{"formula": "AgTlTe", "sg": "P-6m2, No. 187", "xc": "PET-OMat-S (machine-learned potential)", "elastic Debye temperature θD [K]": 118.6}
{"formula": "L12 FePt3", "sg": "Pm-3m", "case": "-0.8% biaxial strain in the (001) plane", "expt.": "unstrained FePt3 (Pm-3m): ordered moment 3.3 μB (for Fe, neutron diffraction)", "xc": "HSE", "remark": "not the ground state", "electronic DOS in a window of about ±0.2 eV centered on the Fermi energy [states/eV per atom]": 0.342, "spin polarisation in the vicinity of the Fermi level [%]": -19.38, "largest atomic spin magnetic moment [μ_B]": 3.847, "strain energy [meV atom⁻¹]": 2.018, "half-trace of the in-plane stress tensor (compression negative) [GPa]": -2.590}
{"formula": "Sn3Ge2C", "sg": "I-4m2, No. 119", "xc": "mBEEF", "average volume per atom [Å3/atom]": 24.2}
{"formula": "Ta3W4Ru", "sg": "Pmm2, No. 25", "xc": "PET-OMAD-S (machine-learned potential)", "softest optical mode frequency at q = 0 (negative if unstable) [1/cm]": 96.04}
{"formula": "MgBiSbF12", "sg": "P1, No. 1", "case": "ε_biax = +3% in the (001) plane", "xc": "r2SCAN+D3(BJ)", "softest optical mode frequency at q = 0 (negative if unstable) [1/cm]": 70.04}
{"formula": "tantalum pentoxide", "sg": "Pbam, No. 55", "xc": "GGA-PBEsol", "ΔE (vs. Cmmm phase) [meV atom⁻¹]": 89.37}
{"formula": "CrCdGaF6", "sg": "P312", "xc": "r²SCAN", "net magnetization [μ_B/atom]": 0.33}
{"formula": "Al2B3P4As", "sg": "R3m, No. 160", "xc": "GGA-PBEsol", "E_f [eV/atom]": -0.19}
{"formula": "SrMgO2", "sg": "P3121, No. 152", "xc": "vdW-DF3-opt1", "average volume per atom [Å3/atom]": 15.2}
{"formula": "Ag2Ga2GeO6", "sg": "C2/m", "xc": "HSE", "softest optical mode frequency at q = 0 (negative if unstable) [1/cm]": 65.16}
{"formula": "ordered Sr0.25Ca0.75O", "sg": "Pm-3m, No. 221", "xc": "HSE", "cell parameter a [Å]": 4.901, "theoretical density [g cm⁻³]": 3.834, "average distance from each atom to its closest neighbor [Å]": 2.451}
{"formula": "KInO2", "sg": "P63/mmc, No. 194", "xc": "GGA-PBEsol", "E_f [eV/atom]": -1.64}
{"formula": "VRh", "sg": "Cmmm, No. 65", "xc": "vdW-DF", "calculated bandgap energy [eV]": 0.00}
{"formula": "RuMo5Al2", "sg": "P-4m2, No. 115", "xc": "SevenNet-0 (machine-learned potential)", "E_f [eV/atom]": -0.29}
{"formula": "Li3N", "sg": "Pm-3m", "case": "+3% uniaxial strain along [001]", "expt.": "unstrained Li3N (hexagonal, P6/mmm): density 1.27 g/cm³ (298 K)", "xc": "GGA-PBEsol", "theoretical density [g cm⁻³]": 0.982, "average distance from each atom to its closest neighbor [Å]": 1.940, "shortest Li–neighbor distance in the first coordination shell [Å]": 1.925, "longest Li bond length in the first coordination shell [Å]": 1.986, "mean transverse strain ε_trans [%]": -0.145}
{"formula": "AlVO4", "sg": "F-43m", "xc": "GGA-PBEsol", "G_VRH [GPa]": 22.98, "Young's modulus (Voigt–Reuss–Hill average) [GPa]": 64.01, "elastic modulus C11 [GPa]": 118.2, "elastic modulus C12 [GPa]": 89.71, "elastic modulus C44 [GPa]": 31.70}